Simulation summary

| formula | symmetry | case | theory | remark | result | measured |
|---|---|---|---|---|---|---|
| CaMgMn<sub>2</sub>Bi<sub>4</sub> | Pmm2 | - | DFT (PBEsol) | - | maximum spin magnetic moment on a single atom 3.527 μ_B | - |
| scheelite-type cerium arsenate | - | keeping the SmAsO<sub>4</sub> lattice | DFT (PBEsol) | - | maximum spin magnetic moment on a single atom 0.878 μ_B | - |
| rhombohedral nickel trifluoride | R-3c | - | WC | - | maximum spin magnetic moment on a single atom 0.805 μ_B | - |
| Gd3Pt8Sn3 | Pnnm | - | PBE+U | - | maximum spin magnetic moment on a single atom 6.910 μ_B | - |
| NaFeF<sub>3</sub> (sodium iron trifluoride) | Cmcm | magnetic ordering: ferromagnetic | PBE+U | - | maximum spin magnetic moment on a single atom 3.799 μ_B | NaFeF3 (Pnma): ordered moment 4.25 μB (for Fe, at 2 K, by neutron diffraction, on a powder) |
| EuCu<sub>4</sub>Ga<sub>8</sub> | Fmmm | - | PBE+U | - | maximum spin magnetic moment on a single atom 6.700 μ_B | - |
| Sr<sub>2</sub>TiMnO<sub>6</sub> | P4/mmm | uniaxially strained by +2.4% along [110] | DFT (PBEsol) | not the ground state | maximum spin magnetic moment on a single atom 2.325 μ_B; elastic strain energy 5.533 meV per atom; σ (uniaxial, tension positive) 6.582 GPa | - |
| hexagonal gadolinium oxide | P-3m1 | uniaxially strained by -2% along [11-20] | DFT (PBE) | - | maximum spin magnetic moment on a single atom 6.880 μ_B | - |
| BaSrNiWO<sub>6</sub> | F-43m | uniaxially strained by +1.6% along [001] | DFT (PBE) | - | maximum spin magnetic moment on a single atom 1.599 μ_B | - |
| MgLaCrO4 | P4/nmm | - | r2SCAN meta-GGA | - | maximum spin magnetic moment on a single atom 2.800 μ_B | - |
| Sr4IrCrO8 | Cmmm | - | r2SCAN meta-GGA | - | maximum spin magnetic moment on a single atom 2.540 μ_B | - |
| NaMnMo<sub>2</sub>O<sub>8</sub> | C2/c | - | r2SCAN meta-GGA | - | maximum spin magnetic moment on a single atom 3.720 μ_B | - |
| Zr4Co2Cd5 | P2/m | - | DFT (PBE) | - | maximum spin magnetic moment on a single atom 0.000 μ_B | - |
| CoF<sub>2</sub> (cobalt(II) fluoride) | P4<sub>2</sub>/mnm | keeping the MnF<sub>2</sub> lattice | PBE+U | - | maximum spin magnetic moment on a single atom 2.804 μ_B | unstrained CoF2 (P42/mnm): ordered moment 2.57 μB (for Co, at a low temperature) |
| Cu5CdVO6 | Cc | - | PBE+U | - | maximum spin magnetic moment on a single atom 1.140 μ_B | - |
| Na<sub>2</sub>CuSi<sub>2</sub>O<sub>6</sub> | P2<sub>1</sub>/c | - | DFT (PBE) | - | maximum spin magnetic moment on a single atom 0.596 μ_B | - |